First-principles data

r2SCAN meta-GGA gives BiSn₄V₁₅O₄₈ (No. 1) a formation energy of -2.2 eV per atom. r2SCAN meta-GGA predicts that iron diantimonide (No. 58) has a volume of 21 Å³ per atom. In experiments on it, the volume is 20.32 Å³/atom (diffraction). r2SCAN meta-GGA gives MgVO2 (R-3m) a volume of 10 Å³ per atom. r²SCAN+rVV10 predicts that Hf₁₀Ta₂Be₄HgSi₈Te₄ (No. 12) has a formation energy of -0.7 eV per atom. r²SCAN+rVV10 gives ZnInAsTe (No. 31) a volume of 28 Å³ per atom. HSE06 hybrid DFT predicts that paracostibite cobalt antimony sulfide has a calculated band gap of 1.3 eV. When it is measured, the band gap is 0.69 eV (undoped, from high-temperature resistivity, Arrhenius fit of resistivity). r²SCAN+U predicts that CrBO3 (R-3c) has a shear modulus of 125 GPa and a Young's modulus of 315 GPa. r2SCAN meta-GGA gives Y₄Sb₃O (No. 122) (remark: the magnetic order is undecided) a largest atomic moment of 0.05 μB, a magnetisation of 0.05 T and a size of the spin polarisation at Fermi level of 19 %. r2SCAN meta-GGA predicts that Ti₂Ta₂C₂Bi (No. 194) has a shear modulus of 85 GPa and a Young's modulus of 220 GPa. r2SCAN meta-GGA gives Zr2In2C (P-3m1) a volume of 19 Å³ per atom. r²SCANh gives Sr₇Pb₂Ta₂N₆ (No. 5) a calculated band gap of 0.9 eV. r2SCAN meta-GGA predicts that AgBiO₂ (No. 15) has a volume of 18 Å³ per atom.